{"formula": "SiB2O5", "sg": "C2221", "xc": "r²SCAN+rVV10", "net magnetic moment μ [μ_B/atom]": 0.00}
{"formula": "B2Mg4Sn", "sg": "#160", "xc": "DFT (r2SCAN)", "net magnetic moment μ [μ_B/atom]": 0.00}
{"formula": "BaO6U2", "sg": "#225", "xc": "r²SCAN+U", "net magnetic moment μ [μ_B/atom]": 0.00}
{"formula": "AgCuFe2Se4", "sg": "#82", "xc": "DFT (r2SCAN)", "net magnetic moment μ [μ_B/atom]": 0.00}
{"formula": "In2N3Sc", "sg": "#7", "xc": "DFT (r2SCAN)", "net magnetic moment μ [μ_B/atom]": 0.00}
{"formula": "AlSc2Ti", "sg": "#156", "xc": "DFT (r2SCAN)", "remark": "the magnetic order is undecided", "net magnetic moment μ [μ_B/atom]": 0.15}
{"formula": "F6K4Mg2O6OsTa", "sg": "#139", "xc": "r²SCAN+U+rVV10", "net magnetic moment μ [μ_B/atom]": 0.00}
{"formula": "BaOTi", "sg": "#3", "xc": "DFT (r2SCAN)", "remark": "the magnetic order is undecided", "net magnetic moment μ [μ_B/atom]": 0.04}
{"formula": "Nb3U", "sg": "#129", "xc": "DFT (r2SCAN)", "net magnetic moment μ [μ_B/atom]": 0.00}
{"formula": "B2FeMn", "sg": "#31", "xc": "DFT-PBEsol", "net magnetic moment μ [μ_B/atom]": 0.77, "observed": "B2FeMn (alloy, Pnma): saturation moment per atom = 0.6816 μB (magnetometry)"}
{"formula": "N2ThTi6", "sg": "#18", "xc": "DFT (r2SCAN)", "net magnetic moment μ [μ_B/atom]": 0.00}
{"formula": "Nb5Te8", "sg": "#10", "xc": "r²SCAN+rVV10", "net magnetic moment μ [μ_B/atom]": 0.00}